Relaxed structures from a DFT study of Pd on Ge's site in GeO2 (P3121)

They can include metastable forms and reference structures, such as a clean host or a free molecule. Learned potentials proposed many of the starting structures, and made any amorphous part.

A periodic cell (Ge23O48Pd, charge -3, atomic moments summing to 0.9 μB), relaxed in r2SCAN with forces of up to 0.23 eV/Å left:
72
Lattice="-4.9875 -8.6387 0 -9.9751 0 0 0 0 -11.3487" pbc="T T T"
Ge -13.564 -6.342 -11.232
Ge -6.135 -1.755 -11.223
O -4.258 -4.707 -10.94
O -9.227 -4.613 -10.893
O -1.774 -0.324 -10.946
O -6.597 -0.179 -10.698
O -8.749 -7.256 -9.992
O -11.274 -2.943 -9.98
O -6.276 -2.993 -9.947
O -13.875 -7.256 -9.81
Ge -7.746 -8.624 -9.522
Ge -5.218 -4.321 -9.521
Ge -10.188 -4.231 -9.423
O -8.865 -1.562 -9.116
O -6.301 -5.608 -8.972
O -11.323 -5.498 -9.032
O -3.773 -1.322 -9.008
Pd -12.655 -8.528 -8.798
O -6.725 -8.276 -8.131
O -4.188 -3.958 -8.129
O -9.152 -4.038 -8.039
Ge -11.333 -6.821 -7.821
Ge -8.333 -2.449 -7.654
Ge -6.132 -6.705 -7.601
Ge -3.601 -2.385 -7.592
O -6.84 -1.237 -7.599
O -9.618 -7.014 -7.222
O -1.929 -2.63 -7.105
O -4.504 -6.965 -7.001
O -7.131 -3.315 -6.547
O -11.954 -6.003 -6.289
O -9.337 -1.693 -6.282
O -7.063 -6.172 -6.212
O -4.46 -1.756 -6.206
Ge -6.224 -1.906 -5.893
Ge -8.779 -6.331 -5.842
Ge -10.973 -1.931 -5.771
Ge -3.602 -6.206 -5.679
O -9.323 -4.773 -5.236
O -4.261 -4.64 -5.221
O -1.704 -0.389 -5.245
O -6.651 -0.297 -5.175
O -8.845 -7.369 -4.393
O -11.206 -2.945 -4.32
O -13.72 -7.247 -4.25
O -6.125 -2.699 -4.197
Ge -7.709 -8.605 -3.866
Ge -12.665 -8.603 -3.817
Ge -10.214 -4.303 -3.806
Ge -5.236 -4.139 -3.825
O -6.248 -5.501 -3.301
O -8.739 -1.284 -3.33
O -11.288 -5.58 -3.243
O -3.717 -1.267 -3.243
O -6.687 -8.137 -2.5
O -9.136 -3.91 -2.454
O -11.713 -8.235 -2.366
O -4.16 -3.906 -2.433
Ge -11.112 -6.668 -1.854
Ge -6.033 -6.6 -1.937
Ge -8.528 -2.334 -1.925
Ge -3.598 -2.345 -1.849
O -9.41 -6.863 -1.433
O -4.403 -6.925 -1.379
O -1.911 -2.588 -1.395
O -6.897 -2.525 -1.318
O -9.417 -1.601 -0.598
O -11.927 -5.98 -0.47
O -6.916 -5.957 -0.539
O -4.434 -1.688 -0.452
Ge -8.586 -6.172 -0.028
Ge -11.034 -1.884 -0.006

A periodic cell (Ge23O48Pd, charge -1, atomic moments summing to 0.9 μB), relaxed in r2SCAN with forces of up to 0.13 eV/Å left:
72
Lattice="-4.9875 -8.6387 0 -9.9751 0 0 0 0 -11.3487" pbc="T T T"
Ge -8.629 -6.285 -11.346
Ge -1.212 -2.048 -11.325
Ge -6.233 -1.649 -11.225
O -4.342 -4.564 -10.949
O -1.808 -0.454 -10.889
O -9.311 -4.745 -10.846
O -6.704 -0.026 -10.797
O -4.283 -7.34 -10.232
O -8.688 -7.28 -9.896
O -11.382 -3.13 -9.933
O -6.371 -2.837 -9.903
Ge -5.306 -4.177 -9.521
Ge -7.665 -8.632 -9.438
Ge -10.287 -4.414 -9.405
Pd -12.798 -8.094 -9.17
O -6.32 -5.526 -8.98
O -8.878 -1.197 -8.96
O -11.209 -5.832 -8.86
O -3.726 -1.295 -8.91
O -6.589 -8.241 -8.092
O -9.252 -3.921 -8.069
O -4.25 -3.917 -8.119
O -11.378 -8.508 -7.851
Ge -5.951 -6.658 -7.684
Ge -8.596 -2.315 -7.665
Ge -3.585 -2.393 -7.545
Ge -10.862 -6.885 -7.439
O -4.217 -6.865 -7.279
O -6.953 -2.679 -7.095
O -9.149 -6.892 -7.048
O -1.927 -2.705 -7.045
O -6.662 -6.071 -6.159
O -11.748 -6.1 -6.096
O -9.372 -1.749 -6.148
O -4.425 -1.726 -6.144
Ge -13.46 -6.284 -5.74
Ge -11.027 -2.031 -5.662
Ge -6.129 -1.93 -5.738
Ge -8.335 -6.252 -5.62
O -4.135 -4.734 -5.2
O -1.761 -0.495 -5.17
O -9.056 -4.726 -5.122
O -6.696 -0.387 -5.111
O -13.829 -7.4 -4.421
O -6.287 -3.029 -4.356
O -8.67 -7.332 -4.265
O -11.199 -3.103 -4.272
Ge -5.249 -4.352 -3.87
Ge -10.139 -4.411 -3.76
Ge -2.757 -0.107 -3.771
Ge -7.798 -0.035 -3.782
O -6.376 -5.647 -3.433
O -11.22 -5.708 -3.266
O -8.843 -1.362 -3.283
O -3.865 -1.358 -3.249
O -6.721 -8.315 -2.397
O -4.367 -3.954 -2.394
O -11.867 -8.252 -2.337
O -9.158 -4.002 -2.345
Ge -6.179 -6.687 -2.013
Ge -8.622 -2.393 -1.854
Ge -11.189 -6.718 -1.808
Ge -3.771 -2.402 -1.813
O -4.468 -6.74 -1.647
O -2.086 -2.689 -1.37
O -9.521 -7.021 -1.33
O -6.96 -2.442 -1.31
O -6.993 -6.013 -0.595
O -12.056 -5.936 -0.487
O -9.53 -1.793 -0.479
O -4.533 -1.627 -0.432
Ge -3.799 -6.187 -0.1
